Simulation summary

formula & space group & system & theory & result & expt. \\
\hline
NiCo$_3$Rh$_8$Mo$_4$ & Cm, no. 8 & - & r²SCAN & magnetic moment per atom 0.29 μ_B/atom & - \\
Ga$_2$In$_2$Au$_7$ & C2/m, no. 12 & -0.5% biaxial strain in the (001) plane & r²SCAN & theoretical energy gap 0.00 eV & - \\
MgPb3SnSe5 & R3m & - & MACE-MPA-0 (machine-learned potential) & elastic constant C$_{44}$ 32.46 GPa; Hill-averaged Poisson ratio 0.305; longitudinal wave velocity of the polycrystalline aggregate 3.296 km/s; polycrystalline transverse sound velocity 1.745 km/s; Debye temperature from elastic wave velocities 191.8 K & - \\
Ta$_2$C & I4/mcm, no. 140 & on the lattice of Mn2C & GGA-PBEsol & DOS within ~0.2 eV of E$_F$ 0.254 states/eV per atom & - \\
Ag$_4$Ni & Immm, no. 71 & - & GGA-PBEsol & volume per atom 15.4 Å³/atom & - \\
MnCoY$_2$O$_6$ & R-3, no. 148 & - & PET-OMat-S (machine-learned potential) & lowest zone-center optical phonon frequency (negative if imaginary) -68.56 cm-1 & - \\
GeIn$_2$S$_4$ & C2/m, no. 12 & - & HSE06 & theoretical minimum direct band gap 1.735 eV & - \\
Sn$_2$Na$_2$O$_5$ & C2/m, no. 12 & - & mBJ & theoretical energy gap 3.08 eV & - \\
CoSi$_2$ & I4/mcm, no. 140 & - & OFR2 & volume per atom 11.8 Å³/atom & CoSi2 (Fm-3m): volume = 12.87 Å³/atom (diffraction) \\
Sc$_2$Se$_3$ & Pnma, no. 62 & - & vdW-DF3-opt2 & volume per atom 20.8 Å³/atom & - \\
Ga2B2P3Sb & R3m & +3% biaxial strain in the (0001) plane & HSE06 & theoretical energy gap 0.99 eV & - \\
CoMg$_3$O$_4$ & Cmmm, no. 65 & - & AM05 & maximum spin magnetic moment on a single atom 2.529 Bohr magnetons & - \\